Ti6SnBi (Pm-3) by DFT (r2SCAN) -> max. atomic moment 0.72 μ_B, magnetization 0.48 T, absolute spin polarisation at the Fermi level 40 %, lowest energy among non-FM spin configurations, referenced to FM 12 meV per magnetic atom
Bi2HgPu (No. 129) by DFT (r2SCAN) -> max. atomic moment 5.32 μ_B, magnetization 0.00 T, absolute spin polarisation at the Fermi level 0.00 %, lowest energy among non-FM spin configurations, referenced to FM -16 meV per magnetic atom
Rh6FeB3 (No. 8) by DFT (r2SCAN) -> max. atomic moment 3.08 μ_B, magnetization 0.50 T, absolute spin polarisation at the Fermi level 28 %, lowest energy among non-FM spin configurations, referenced to FM 37 meV per magnetic atom [observed: Rh6FeB3 (alloy, P63mc): saturation moment per atom = 0.36 μB (magnetisation measurement)]
Sc5Sb3 (No. 193) by r2SCAN+rVV10 (remark: the magnetic order is undecided) -> max. atomic moment 0.35 μ_B, magnetization 0.08 T, absolute spin polarisation at the Fermi level 0.00 %, lowest energy among non-FM spin configurations, referenced to FM 2 meV per magnetic atom
Fe5In3Si2 (Cmcm) by DFT (r2SCAN) -> max. atomic moment 2.56 μ_B, magnetization 0.00 T, absolute spin polarisation at the Fermi level 0.00 %, lowest energy among non-FM spin configurations, referenced to FM -18 meV per magnetic atom
Sn7CrHg8Ag16Se32 (No. 8) by r2SCAN+rVV10 (remark: the magnetic order is undecided) -> max. atomic moment 2.30 μ_B, magnetization 0.00 T, lowest energy among non-FM spin configurations, referenced to FM -1 meV per magnetic atom
ReTm6O12 (No. 148) by DFT (r2SCAN) (remark: 4f moments left out; the magnetic order is undecided) -> max. atomic moment 0.46 μ_B, magnetization 0.05 T, lowest energy among non-FM spin configurations, referenced to FM 0.0 meV per magnetic atom
Ba16Hf7WO32 (P4/mmm) by DFT (PBEsol) -> max. atomic moment 0.65 μ_B, magnetization 0.00 T, lowest energy among non-FM spin configurations, referenced to FM -38 meV per magnetic atom
Pd2GdSi2 (No. 139) by DFT (r2SCAN) -> max. atomic moment 7.11 μ_B, magnetization 0.00 T, absolute spin polarisation at the Fermi level 0.00 %, lowest energy among non-FM spin configurations, referenced to FM -12 meV per magnetic atom
Pt2Y5O12 (No. 12) by DFT (r2SCAN) (remark: the magnetic order is undecided) -> max. atomic moment 0.18 μ_B, magnetization 0.05 T, absolute spin polarisation at the Fermi level 91 %, lowest energy among non-FM spin configurations, referenced to FM 0.0 meV per magnetic atom
Rh16W7O48Cl (No. 69) by DFT (r2SCAN) (remark: the magnetic order is undecided) -> max. atomic moment 0.25 μ_B, magnetization 0.03 T
Mo2TaO6 (No. 136) by DFT (r2SCAN) -> max. atomic moment 1.00 μ_B, magnetization 0.00 T, absolute spin polarisation at the Fermi level 0.00 %, lowest energy among non-FM spin configurations, referenced to FM -71 meV per magnetic atom
NiSr6Ba2 (No. 225) by r2SCAN+rVV10 (remark: the magnetic order is undecided) -> max. atomic moment 0.03 μ_B, magnetization 0.01 T, absolute spin polarisation at the Fermi level 2 %
Ni8Si (I4/mmm) by DFT (r2SCAN) -> max. atomic moment 0.58 μ_B, magnetization 0.49 T, absolute spin polarisation at the Fermi level 46 %, lowest energy among non-FM spin configurations, referenced to FM 25 meV per magnetic atom
ordered FeGa0.25Al0.75 (No. 123) by DFT (r2SCAN) -> max. atomic moment 2.54 μ_B, magnetization 0.00 T, absolute spin polarisation at the Fermi level 0.00 %, lowest energy among non-FM spin configurations, referenced to FM -121 meV per magnetic atom
PdFe4 (No. 69) by DFT (r2SCAN) -> max. atomic moment 3.00 μ_B, magnetization 2.12 T, absolute spin polarisation at the Fermi level 57 %, lowest energy among non-FM spin configurations, referenced to FM 9 meV per magnetic atom
Ni21Sn2B6 (Fm-3m) by DFT (r2SCAN) -> max. atomic moment 0.65 μ_B, magnetization 0.07 T, absolute spin polarisation at the Fermi level 15 %, lowest energy among non-FM spin configurations, referenced to FM 23 meV per magnetic atom
Sb4(PO4)3(SO4) (Cm) by vdW-DF-cx (remark: the magnetic order is undecided) -> max. atomic moment 0.15 μ_B, magnetization 0.03 T
NiNb2O6 (P42/mnm) by r2SCAN+U+rVV10 -> max. atomic moment 1.70 μ_B, magnetization 0.00 T, lowest energy among non-FM spin configurations, referenced to FM -5 meV per magnetic atom
NiY2BaO5 (No. 71) by DFT (r2SCAN) -> max. atomic moment 1.54 μ_B, magnetization 0.00 T, lowest energy among non-FM spin configurations, referenced to FM -86 meV per magnetic atom
ScFe48Sn15 (Fmm2) by DFT (r2SCAN) -> max. atomic moment 2.80 μ_B, magnetization 1.63 T, absolute spin polarisation at the Fermi level 25 %, lowest energy among non-FM spin configurations, referenced to FM 33 meV per magnetic atom
Co7Gd2B3 (No. 191) by DFT (r2SCAN) (remark: the magnetic order is undecided) -> max. atomic moment 7.30 μ_B, magnetization 0.12 T, absolute spin polarisation at the Fermi level 53 %, lowest energy among non-FM spin configurations, referenced to FM -51 meV per magnetic atom [observed: saturation moment per atom = 0.688 μB]
NbHfTe4 (No. 164) by r2SCAN+rVV10 (remark: the magnetic order is undecided) -> max. atomic moment 0.43 μ_B, magnetization 0.04 T, absolute spin polarisation at the Fermi level 1 %, lowest energy among non-FM spin configurations, referenced to FM 0.0 meV per magnetic atom
TcRb2I4Br2 (No. 139) by r2SCAN+rVV10 -> max. atomic moment 2.20 μ_B, magnetization 0.00 T, lowest energy among non-FM spin configurations, referenced to FM -14 meV per magnetic atom
V3Ti2Li3O10 (No. 2) by r2SCAN+U -> max. atomic moment 1.50 μ_B, magnetization 0.00 T, lowest energy among non-FM spin configurations, referenced to FM -26 meV per magnetic atom
CaScBi (I4/mmm) by revTPSS (remark: the magnetic order is undecided) -> max. atomic moment 0.44 μ_B, magnetization 0.09 T, absolute spin polarisation at the Fermi level 49 %, lowest energy among non-FM spin configurations, referenced to FM 5 meV per magnetic atom
MoIn24As7Te24 (No. 8) by r2SCAN+rVV10 (remark: the magnetic order is undecided) -> max. atomic moment 0.83 μ_B, magnetization 0.01 T, lowest energy among non-FM spin configurations, referenced to FM 0.0 meV per magnetic atom
TiZr7Al4Fe4Ca12Si4O48 (No. 1) by r2SCAN+U -> max. atomic moment 3.78 μ_B, magnetization 0.00 T, lowest energy among non-FM spin configurations, referenced to FM -9 meV per magnetic atom
In2Fe2S5 (No. 13) by r2SCAN+rVV10 (remark: the magnetic order is undecided) -> max. atomic moment 3.41 μ_B, magnetization 0.00 T
TiMnPt2 (P4/mmm) by DFT (r2SCAN) -> max. atomic moment 3.65 μ_B, magnetization 0.57 T, absolute spin polarisation at the Fermi level 93 %, lowest energy among non-FM spin configurations, referenced to FM 173 meV per magnetic atom
Ba8MnNb7O28 (Cm) by DFT (r2SCAN) (remark: the magnetic order is undecided) -> max. atomic moment 1.42 μ_B, magnetization 0.03 T, lowest energy among non-FM spin configurations, referenced to FM 0.0 meV per magnetic atom
SnCu8Sr7O16 (No. 5) by r2SCAN+U (remark: the magnetic order is undecided) -> max. atomic moment 0.43 μ_B, magnetization 0.02 T, absolute spin polarisation at the Fermi level 38 %